Computed values

With HSE06, we obtain for Ag7Pb (Fm-3m) a volume of 19 Å³ per atom.

Calculations on C3H20N4O10 (Fmm2, no. 42) with rVV10 yield a volume of 8 Å³ per atom. Measurements on it find a volume of 8.10 Å³/atom (diffraction).